Calculated properties

Ru4Zr3Ge in Im-3m | PET-OMat-S (machine-learned potential) | bulk modulus K: 188 GPa
Sr2AuCu in Fm-3m | vdW-DF-cx | bulk modulus K: 44 GPa
MoGe in P4/nmm | DFT-r2SCAN | bulk modulus K: 199 GPa
Pd2AuZn3 in P4/mmm | DFT-PBEsol | bulk modulus K: 157 GPa
AgLiAl2Se4 in I-4 | DFT-PBEsol | bulk modulus K: 49 GPa
CsK3H4O4 in P1 | DFT-PBEsol | bulk modulus K: 26 GPa
RuZn6 in Fm-3m | PET-MAD-S 1.6 (machine-learned potential) | bulk modulus K: 109 GPa
Rb2SnCd2Te4 in C2/m | DFT-PBEsol | bulk modulus K: 21 GPa
Mg4Rh3Cu in R-3m | DFT-PBEsol | bulk modulus K: 115 GPa
In6BP4As3 in R3m | PET-OMat-S (machine-learned potential) | bulk modulus K: 58 GPa
Ba2N2I in C2/c | PET-OMat-S (machine-learned potential) | bulk modulus K: 30 GPa
Sr4GeSe5 in I4 | DFT-PBEsol | bulk modulus K: 44 GPa
Mg2Sc6C in Fm-3m | PET-OMAD-S (machine-learned potential) | bulk modulus K: 56 GPa
Zr3IrGa5 in P-62m | PET-OMat-S (machine-learned potential) | bulk modulus K: 118 GPa
B1 strontium selenide | PET-OMAD-S (machine-learned potential) | bulk modulus K: 40 GPa; vs experimental value: bulk modulus 45 GPa
TaWCo6 in P4/mmm | EAM (force field) | bulk modulus K: 213 GPa
Nb2AsP in Pc | DFT-r2SCAN | bulk modulus K: 183 GPa
Zr2ScFe3Pt6 in C2/m | PET-OMat-S (machine-learned potential) | bulk modulus K: 149 GPa
CaInSe2 in P4/mmm | DFT-r2SCAN | bulk modulus K: 54 GPa
Sr2Cu2HfSe5 in C2/m | PET-MAD-S 1.6 (machine-learned potential) | bulk modulus K: 51 GPa
Li2SiSeS2 in Cc | LC-ωPBE | bulk modulus K: 38 GPa
Zn4SeTe3 in R3m | DFT (LDA) | bulk modulus K: 58 GPa
InGa4P5 in I-4 | PET-OMAD-S (machine-learned potential) | bulk modulus K: 76 GPa
rock-salt strontium sulfide in Fm-3m | DFT-r2SCAN | bulk modulus K: 52 GPa; vs experimental value: bulk modulus 58 GPa (powder)